Simulation summary

ordered AlP0.4As0.4Sb0.2 (R3m) by DFT (LDA) => mean atomic volume 22.8 Å^3/atom
V-Co compound V11Co (Immm), -1.2% [001] uniaxial strain by DFT (r2SCAN) => mean atomic volume 12.9 Å^3/atom
Ta-Os compound Ta4Os (I4/m) by hybrid DFT (HSE06) => mean atomic volume 17.1 Å^3/atom
ordered MgSn0.5Si0.5As2 (I-4), +2% isotropic strain within the (100) plane by hybrid DFT (HSE06) => mean atomic volume 25.8 Å^3/atom
TaW3Se8 (tantalum tungsten selenide) (P-6m2), +0.8% isotropic strain within the (0001) plane by GFN1-xTB (tight binding) => mean atomic volume 19.0 Å^3/atom
Mn-Co-Al compound Mn2CoAl (F-43m) by MACE-MPA-0 (machine-learned potential) => mean atomic volume 11.7 Å^3/atom
Cu-Pt-Ni-Ga compound CuPtNiGa (P4/nmm) by HISS => mean atomic volume 12.7 Å^3/atom
Ta-Mn-Ni compound Ta5Mn4Ni (P4/mmm), +3% isotropic strain within the (001) plane by GAM => mean atomic volume 14.8 Å^3/atom
Cu-Ir-In compound Cu3IrIn8 (Pm-3m), P = 4.5 GPa by DFT (r2SCAN) => mean atomic volume 20.0 Å^3/atom
Ni4B3 (nickel boride) (Pnma), P = 6 GPa by DFT (r2SCAN) => mean atomic volume 8.0 Å^3/atom; vs experiment: Ni4B3 (Pnma) at ambient pressure: volume = 8.36 Å³/atom (diffraction)
MgSc2Ge2 (magnesium scandium germanide) (P4/mbm) by DFT (r2SCAN) => mean atomic volume 19.3 Å^3/atom
Ti2Ru4Ni2Al3Si (I4mm), -2% isotropic strain within the (001) plane by DFT (PBEsol) => mean atomic volume 12.6 Å^3/atom
L12 YPd3 (Pm-3m) by DFT (LDA) => mean atomic volume 16.2 Å^3/atom; vs experiment: volume = 16.74 Å³/atom (diffraction)
Ni5CuSi4 (nickel copper silicide) (P4/mmm) by DFT (r2SCAN) => mean atomic volume 10.9 Å^3/atom
Al3B3N4As2 (P3m1), -0.5% isotropic strain within the (0001) plane by rev-vdW-DF2 => mean atomic volume 11.2 Å^3/atom
Ti-Pt-Ni compound Ti2Pt3Ni3 (Pmmm) by DFT (r2SCAN) => mean atomic volume 13.3 Å^3/atom
Zr2MnSi2 (zirconium manganese silicide) (C2/m) by HSE03 => mean atomic volume 16.1 Å^3/atom
C18H14O2Se2 (P-1) by r2SCAN+D3(BJ) => mean atomic volume 10.6 Å^3/atom
ordered In0.75Ga0.25P0.25As0.75 (P3m1), +1.5% isotropic strain within the (0001) plane by DFT (r2SCAN) => mean atomic volume 27.0 Å^3/atom
6H-Ba4Ta2O9 (P63/m), P = 4 GPa by MACE-MPA-0+D3(BJ) (machine-learned potential) => mean atomic volume 17.2 Å^3/atom; vs experiment: Ba4Ta2O9 (P63/m) at ambient pressure: volume = 17.83 Å³/atom (diffraction)
BeZnSi2P4 (Fmm2) by DFT (PBEsol) => mean atomic volume 17.5 Å^3/atom
FeCoSi (iron cobalt silicide) (Pnma), P = 10 GPa by DFT (PBEsol) => mean atomic volume 9.9 Å^3/atom
Na2PtC6N6 (P-31m), +1.5% isotropic strain within the (0001) plane by DFT (PBEsol) => mean atomic volume 17.3 Å^3/atom
Sc4CoCu2Ga (R-3m), +1.2% biaxial strain in the (10-10) plane by DFT (PBEsol) => mean atomic volume 16.6 Å^3/atom